| crystal | symmetry | system | functional | result | measured |
|---|---|---|---|---|---|
| Sr2NdRuO6 | P21/c | - | DFT-r2SCAN | formation energy -2.64 eV per atom | - |
| KZn2(HPO4)(PO4) | P-1, no. 2 | - | DFT-r2SCAN | calculated density 3.00 g/cm^3; E_compound − E_competing phases -5 meV atom⁻¹; cohesive energy per atom 4.69 eV per atom | - |
| Ca2ZnN2 | I4/mmm | - | AFQMC on cohesion (with the RPA's size correction) | auxiliary-field QMC cohesive energy E_coh 3.718 eV per atom; relative correlation contribution to the cohesive energy 53 % | - |
| Na2Zn2Si2O7 | C2221, no. 20 | - | DFT-r2SCAN | calculated energy band gap 4.00 eV | - |
| CaAl2O4 (monocalcium aluminate) | P21/m, no. 11 | (101)-oriented surface | r2SCAN+rVV10 | surface energy per unit area 1.39 J/m² | - |
| TmNiGa | Pnma | - | DFT-r2SCAN | calculated density 9.66 g/cm^3; E_compound − E_competing phases -36 meV atom⁻¹; D(E_F) 0.54 per eV per atom | - |
| C4N4Te | P212121, no. 19 | - | r2SCAN+rVV10 | atomic volume 15.8 Å3/atom | volume = 16.72 Å³/atom (173 K, diffraction) |
| YCuSi | P63/mmc, no. 194 | (11-24)-oriented surface | DFT-r2SCAN | surface energy per unit area 1.48 J/m² | - |